First-principles data

formula & symmetry & method & mean atomic volume [Å^3/atom] & expt. \\
\hline
Ge$_{3}$TeS$_{2}$ & C2/m & r2SCAN+rVV10 & 24.1 & - \\
NiNb$_{2}$Se$_{4}$ & P$\bar{3}$m1 & r2SCAN+rVV10 & 19.0 & - \\
TiNiSi-type AlPdY & - & r²SCAN & 19.8 & - \\
TaNb2C3 & C2/m & r²SCAN & 11.2 & - \\
hexagonal SmPO$_{4}$ & - & r2SCAN+rVV10 & 14.9 & SmPO4 (P21/c): volume = 11.85 Å³/atom (diffraction) \\
Zn4Se3S & I-42m & r²SCAN & 21.9 & - \\
cubic Sr2Si & Fm-3m & HSE06 & 37.0 & Sr2Si (Pnma): volume = 33.35 Å³/atom (diffraction) \\
stannite-type SnCdCu$_{2}$Se$_{4}$ & - & PBEsol & 24.0 & volume = 24.26 Å³/atom (diffraction) \\
SnBi$_{24}$GeO$_{40}$ & P23 & HSEsol & 15.7 & - \\
NiMg$_{11}$Y & C2/m & r²SCAN & 21.7 & - \\
chalcopyrite CdSiAs2 & I-42d & r²SCAN & 23.9 & - \\
NbMn$_{7}$Na$_{32}$O$_{32}$ & P1 & r2SCAN+U & 13.5 & - \\
2H-MoS2 & P63/mmc & r2SCAN+rVV10 & 18.2 & volume = 17.73 Å³/atom (diffraction) \\
ZnBa$_{2}$Sb$_{2}$ & Ibam & r²SCAN & 36.2 & volume = 35.37 Å³/atom (200 K, diffraction) \\
TiZn$_{7}$Mg$_{24}$Te$_{32}$ & P$\bar{4}$3m & r2SCAN+rVV10 & 32.2 & - \\
In$_{16}$Sc$_{15}$AsO$_{48}$ & R3 & r2SCANh & 12.2 & - \\